Calculated properties

Crystal; Space group; System; measured; Functional; Remark; Result
barium aluminum fluoride (BaAlF₆); Fm3̄m; -; -; WC; -; lowest optical phonon at the zone centre (negative if imaginary) 21.00 cm⁻¹
Ga₃AlSbN₃; Pm; -; -; MACE-MPA-0 (machine-learned potential); -; "shear modulus (Hill average) 27.42 GPa; Young's modulus (Hill average) 70.75 GPa; Poisson's ratio (Hill average) 0.290; longitudinal speed of sound in a polycrystal 4.238 km/s; transverse speed of sound in a polycrystal 2.305 km/s; elastic Debye temperature 303.3 K"
NaSnH; P21/m; -; -; GGA-PBEsol; -; formation energy -0.13 eV per atom
manganese aluminum telluride (MnAl₂Te₄); I4̄2m; sheared by +3.38% between the [001] and [110] axes; -; PBEsol+DMFT; -; "largest lasting moment of a d shell in the paramagnet 4.813 μB; largest instantaneous moment of a d shell 4.833 μB"
ordered Ba₀.₂₅Sr₀.₅Ca₀.₂₅Se₀.₅S₀.₅; P2/m; -; -; optB88-vdW; doubtful; electron effective mass 0.40 electron masses
lanthanum cobalt silicide (LaCoSi₃); I4mm; -; -; PBEsol+DMFT; -; "largest lasting moment of a d shell in the paramagnet 0.061 μB; largest instantaneous moment of a d shell 1.339 μB; mass enhancement of the quasiparticles 1.101"
Li2CdCl2Br2; Cmmm; -; -; GGA-PBEsol; without LO-TO splitting; highest zone-center phonon 303 cm⁻¹
magnesium zirconium nitride (MgZrN₂); R3̄m; P = 10 GPa; -; sX-LDA; -; calculated smallest direct gap 2.824 eV
MoCuAl2; P4/mmm; -; -; GGA-PBEsol; -; lowest optical phonon at the zone centre (negative if imaginary) 166.7 cm⁻¹
germania; I4̄; -; GeO2 (rutile-type, P42/mnm): highest zone-centre phonon = 873 cm⁻¹ (300 K, micro-Raman spectroscopy); MACE-MPA-0 (machine-learned potential); without LO-TO splitting; highest zone-center phonon 869 cm⁻¹
Ca₄BiTe₂Br; I4/mmm; -; -; GGA-PBEsol; without LO-TO splitting; highest zone-center phonon 183 cm⁻¹
In3GaSb2As2; Cm; -; -; SCAN+rVV10; -; volume 29.6 Å³ per atom